Simulation summary

hybrid DFT (HSE06) run on orthorhombic TiSiC₂(010) (space group Pmc2₁), 11.9 Å thin film finished: mean nearest-neighbour distance = 1.908 angstrom, distance between the top and bottom atomic planes of the slab = 9.647 angstrom, minimum nearest-neighbour distance = 1.870 angstrom
DFT (r2SCAN) run on BaLaNi2As2 (space group P-3m1) finished: cell length a = 4.147 angstrom, lattice constant c = 8.960 angstrom
DFT (r2SCAN) run on orthorhombic W₅Ta₆Ti(001) (space group Immm), 6.8 Å thin film finished: mean nearest-neighbour distance = 2.742 angstrom, distance between the top and bottom atomic planes of the slab = 4.525 angstrom, minimum nearest-neighbour distance = 2.703 angstrom
DFT (PBEsol) run on rhombohedral InSbO₃ (space group R3m), germanium replacing antimony, 1 of 7 replaced finished: total magnetization of the cell = 1 μ_B, maximum site-projected spin moment = 0.150 μ_B
hybrid DFT (HSE06) run on tetragonal Au₂Pd₉Pt (space group P4/mmm), neutral gold monovacancy, 24-atom simulation cell, with respect to the elemental phases (remark: doubtful: it includes the strain energy of another functional's geometry) finished: formation enthalpy = 1.66 eV
GAM run on orthorhombic ZnHgSTe (space group I2₁2₁2₁), neutral sulfur self-interstitial, 32-atom simulation cell, with respect to the elemental phases (remark: doubtful: it includes the strain energy of another functional's geometry) finished: formation enthalpy = 1.71 eV
MACE-MPA-0 (machine-learned potential) run on tetragonal AgIrRu₆ (space group P4/mmm), palladium replacing silver, 1 of 4 replaced finished: ΔE_sub = -1.33 eV
HSE06@PBE run on δ-gallium(II) selenide, 2D form, 2 ML finished: electron affinity χ = 3.51 eV [observed: GaSe (phase not stated): electron affinity = 3.35 eV]
DFT (r2SCAN) run on trigonal Sn₂V₄Nb₃(112̄0) (space group P3̄m1), 6.7 Å thin film finished: D(E) averaged from about 0.2 eV below to about 0.2 eV above E_F = 1.035 states/eV per atom
SG4 run on monoclinic HgK₂Te₂(010) (space group C2/m), 10.6 Å thin film finished: electron affinity χ = 2.83 eV
HSE12 run on tetragonal Mo₂TaVO₁₀ (space group P4mm), niobium replacing molybdenum, 1 of 4 replaced finished: total magnetization of the cell = 2.998 μ_B, maximum site-projected spin moment = 0.836 μ_B
DFT-LDA run on orthorhombic ZnCu₂SiSe₂Te₂ (space group Fmm2), tin replacing silicon, 1 of 4 replaced (remark: doubtful: the k-points may have missed a band edge, or a crossing of bands) finished: computed energy gap between occupied and unoccupied states = 0.077 eV
DFT (PBEsol) run on Co₂TeO₃Cl₂, nitrogen replacing oxygen (site 2 of 2) in a sheet, 1 of 12 replaced (remark: doubtful) finished: ionization energy = 5.97 eV
hybrid DFT (HSE06) run on rhombohedral AuNi₃Sb₈ (space group R3̄) finished: D(E) averaged from about 0.4 eV below to about 0.4 eV above E_F = 0.314 states/eV per atom
DFT-LDA run on trigonal Cu₂AgRu (space group P3m1) finished: D(E) averaged from about 0.2 eV below to about 0.2 eV above E_F = 0.831 states/eV per atom, avg. Fermi velocity v_F = 4.053 10⁵ m/s, maximum site-projected spin moment = 0.000 μ_B
OFR2 run on monoclinic NiPtZr₂Ge₄ (space group Pm) finished: D(E) averaged from about 0.4 eV below to about 0.4 eV above E_F = 0.450 states/eV per atom
DFT-LDA run on monoclinic RhPoBr (space group C2/m) finished: computed E_gap = 0.30 eV
PET-OMat-S (machine-learned potential) run on rutile lead(IV) oxide(100), 10.0 Å thin film finished: surface formation energy = 0.69 J/m²
HSE06+D3(BJ) run on niobium trisulphide-I (space group P1̄) finished: computed largest spacing between adjacent energy levels near the Fermi level = 0.987 eV, computed energy gap between occupied and unoccupied states = 0.987 eV [observed: band gap = 1.0 eV (photoconduction edge)]
r2SCAN+D3(BJ) run on rhombohedral Hg₃CdTe₄ (space group R3m), indium replacing mercury (site 2 of 3), 1 of 12 replaced (remark: doubtful) finished: ΔE_sub = -0.12 eV
DFT-LDA run on tin(IV) sulfide (SnS₂), oxygen replacing sulfur in a sheet, 1 of 24 replaced finished: ionization energy = 6.83 eV
HISS run on monoclinic BeCsBr₃ (space group C2/m), neutral beryllium monovacancy, 40 atoms per supercell finished: computed largest spacing between adjacent energy levels near the Fermi level = 3.398 eV, computed energy gap between occupied and unoccupied states = 2.546 eV
hybrid DFT (HSE06) run on hexagonal hafnium diboride, tungsten replacing hafnium, 1 of 8 replaced finished: ΔE_sub = 2.93 eV
CHGNet 0.3.0 (machine-learned potential) run on monoclinic VBaAs₂O₈ (space group C2/m) finished: bulk modulus K = 43 GPa
hybrid DFT (HSE06) run on orthorhombic ZnCaBaAs₂(110) (space group Cmc2₁), 8.4 Å thin film finished: computed E_gap = 1.67 eV
r2SCAN+SOC run on orthorhombic GaV₄C₂ (space group Cmcm), indium replacing gallium, 1 of 6 replaced finished: D(E) averaged from about 0.4 eV below to about 0.4 eV above E_F = 0.613 states/eV per atom
DFT (r2SCAN) run on triclinic MoTaS₄ (space group P1), neutral sulfur monovacancy (site 4 of 4), 36 atoms per supercell finished: D(E) averaged from about 0.4 eV below to about 0.4 eV above E_F = 0.359 states/eV per atom
SOGGA run on trigonal Ni₂CoV₃Si₃(112̄0) (space group P3m1), 7.4 Å thin film (remark: doubtful: it includes the strain energy of another functional's geometry) finished: surface formation energy = 1.96 J/m²
DFT (r2SCAN) run on hexagonal Bi₂SrO₆(101̄1) (space group P6₃/mcm), 8.8 Å thin film finished: electron affinity χ = 6.19 eV
HISS run on hexagonal GaNaSi (space group P6₃/mmc) finished: CBM effective mass = 0.37 m0
HSEsol run on V₂Ti, (101̄0)-cut slab, ≈13-Å-thick layer finished: computed E_gap = 0.00 eV
r2SCAN+rVV10 run on monoclinic PbCdS₂ (space group C2/m) finished: mean atomic volume = 23.1 Å³/atom